* Co3ScB2 (P6/mmm): DFT (r2SCAN) V/N 10.1 Å³ per atom; vs observed: volume = 10.27 Å³/atom (diffraction)
* C10H8CaF4O6 (C2/c): r²SCAN+rVV10 average partial charge on calcium by Bader partitioning 1.67 e, average partial charge on hydrogen by Bader partitioning 0.18 e, average partial charge on carbon by Bader partitioning 0.71 e, average partial charge on oxygen by Bader partitioning -1.26 e, average partial charge on fluorine by Bader partitioning -0.67 e
* Pd14Te (P-1): DFT (r2SCAN) shortest Pd–Te bond length 2.61 angstrom, minimum Pd–Pd interatomic distance 2.74 angstrom
* NiV2 (P4_2/mnm): DFT (r2SCAN) net spin moment 0.12 Bohr magnetons per atom
* K2SiO2(OH)2·5H2O (P21): r²SCAN+rVV10 shifted to the HSE06 gap zero-frequency electronic refractive index 1.49, high-frequency relative permittivity 2.21, 589 nm refractive index 1.50, long-wavelength Δn 0.010, Δn(589 nm) 0.010, Abbe value 80
* NpPaSr2O8 (P2/m): DFT (r2SCAN) a-axis electron effective mass 2.2 m_0
* C9H7N5 (P-1): r²SCAN+rVV10 shifted to the HSE06 gap absorption threshold for vertical transitions at α = 1 μm⁻¹ 4.66 eV, calculated absorption onset relative to the band gap 0.01 eV, absorption threshold for vertical transitions at α = 10 μm⁻¹ 4.72 eV, direct absorption coefficient at 589 nm 0.00 per μm, photovoltaic efficiency limit of a 0.5 μm film from direct optical transitions 0.0 %
* CrAgSrTe3 (P2_1/m): r²SCAN+rVV10 hole effective mass along the b axis 0.18 m_0, hole effective mass at 3° from the normal to the bc plane 0.89 m_0, hole effective mass at 3° from the c axis 2.5 m_0
* Cs2BaU2Se7 (I4/mmm): r²SCAN+rVV10 average partial charge on cesium by Bader partitioning 0.81 e, average partial charge on barium by Bader partitioning 1.56 e, average partial charge on uranium by Bader partitioning 1.98 e, average partial charge on selenium by Bader partitioning -1.02 e
* CuCo2Fe3(PO4)6 (R3): r²SCAN+U shifted to the HSE06 gap calculated absorption onset relative to the band gap 0.15 eV, absorption threshold for vertical transitions at α = 10 μm⁻¹ 1.88 eV, direct absorption coefficient at 589 nm 9.4 per μm, photovoltaic efficiency limit of a 0.5 μm film from direct optical transitions 24.6 %
* Bi2Pd8Se (Immm): DFT (r2SCAN) R(450 nm) 46 %, R(550 nm) 53 %, R(633 nm) 59 %, R(650 nm) 59 %
* HfSc3Si8 (Pmm2): DFT (r2SCAN) Im ε_inter at ħω = 0.5 eV 51, Im ε_inter at ħω = 0.75 eV 34, Im ε_inter at ħω = 1 eV 26, Im ε_inter at ħω = 1.25 eV 24, Im ε_inter at ħω = 1.5 eV 23, Im ε_inter at ħω = 2 eV 23
* Ta3HfC2As2 (P3m1): DFT (r2SCAN) shortest Ta–C bond length 2.23 angstrom, shortest Hf–C bond length 2.28 angstrom, shortest Ta–As bond length 2.64 angstrom
* Pt2GeSi (Pmc21): DFT (r2SCAN) ε′(633 nm) 9.1, imaginary part of the dielectric function at 633 nm 17
* HfZrCuGe4 (Cmcm): DFT (r2SCAN) intraband plasma frequency 3.60 eV, rms band velocity at the Fermi level 5.81 ×10⁵ m/s, product of resistivity and mean free path 23.3 ×10⁻¹⁶ Ω m², smallest intraband plasma frequency 2.27 eV, highest plasma frequency ωp in any direction 4.23 eV, ρ × λ (best axis) 17.4 ×10⁻¹⁶ Ω m²
* VMoAs2 (Pmc21): DFT (r2SCAN) absolute value of the nuclear quadrupole coupling constant of molybdenum 3.16 MHz, highest Mo NQR frequency 0.934 MHz
* PdFe2Nb8Sb4 (I-42m): DFT (r2SCAN) zz component of the Pd electric-field-gradient tensor in its principal axis system -0.29 ×10²¹ V/m², electric field gradient asymmetry η at the palladium nucleus 0.00, absolute value of the nuclear quadrupole coupling constant of palladium 4.59 MHz, highest Pd NQR frequency 1.38 MHz, zz component of the Sb electric-field-gradient tensor in its principal axis system 4.93 ×10²¹ V/m², electric field gradient asymmetry η at the antimony nucleus 0.19
* Ba3Ag2Au (Cmmm): DFT (r2SCAN) V/N 33.2 Å³ per atom
* In4ZnAu3Ba2 (P-4m2): DFT (r2SCAN) shortest Au–In bond length 2.78 angstrom, shortest Zn–In bond length 2.78 angstrom, shortest Ba–In bond length 3.66 angstrom
* Cs2CdZnP2 (Ibam): r²SCAN+rVV10 shifted to the HSE06 gap calculated absorption onset relative to the band gap 0.91 eV, absorption threshold for vertical transitions at α = 10 μm⁻¹ 2.76 eV, direct absorption coefficient at 589 nm 4.3 per μm, photovoltaic efficiency limit of a 0.5 μm film from direct optical transitions 11.8 %
* IrRhSr2N2 (Pmmm): DFT (r2SCAN) shortest Ir–N bond length 1.87 angstrom, shortest Rh–N bond length 1.89 angstrom, shortest Sr–N bond length 2.70 angstrom
* VCs2F6 (Cmcm): r²SCAN+U a-axis hole effective mass 22 m_0
* Ni6GeAs (P4/mmm): DFT (r2SCAN) elastic tensor component C11 329 GPa, elastic tensor component C12 139 GPa, elastic tensor component C13 162 GPa, elastic tensor component C33 305 GPa, elastic tensor component C44 98.5 GPa, elastic tensor component C66 71.1 GPa
* VCu2RbS4 (Ama2): DFT (r2SCAN) shear modulus μ 12.8 GPa, Young modulus 32.9 GPa, ν 0.28, volumetric mass density 3.54 g/cm³, bulk modulus 23.5 GPa, universal elastic anisotropy index 2.0
* La4Sb3 (I-43d): r²SCAN+rVV10 Fermi-level density of states 1.14 per eV per atom
* Y6C2AsS3 (C2/m): DFT (r2SCAN) average partial charge on yttrium by Bader partitioning 1.84 e, average partial charge on carbon by Bader partitioning -2.32 e, average partial charge on arsenic by Bader partitioning -1.85 e, average partial charge on sulfur by Bader partitioning -1.52 e
* RuTiSr4O8 (Cmmm): hybrid DFT (HSE06) calculated E_gap 1.62 eV
* K2AuI5O15 (Cmc2_1): r²SCAN + SOC spin splitting of the valence band 13 meV, linear spin-splitting coefficient for holes 0.09 eV Å, conduction-band spin splitting 34 meV, conduction-band spin-splitting coefficient α 0.20 eV Å
* Li2Ba6Pb3P12O40 (P-1): hybrid DFT (HSE06) calculated E_gap 5.50 eV
* NaB3H8 (sodium octahydrotriborate) (Pmmn): r²SCAN + SOC spin splitting of the valence band 0.00 meV, linear spin-splitting coefficient for holes 0.00 eV Å, conduction-band spin splitting 0.00 meV, conduction-band spin-splitting coefficient α 0.00 eV Å
* marcasite-type osmium diantimonide: DFT (r2SCAN) elastic tensor component C11 275 GPa, elastic tensor component C12 96.5 GPa, elastic tensor component C13 88.9 GPa, elastic tensor component C22 336 GPa, elastic tensor component C23 40.6 GPa, elastic tensor component C33 217 GPa
* Rb5OsO6 (C2/m): DFT (r2SCAN) Os spin moment magnitude (with SOC) 0.38 Bohr magnetons, total spin magnetization with SOC 0.93 μB per formula unit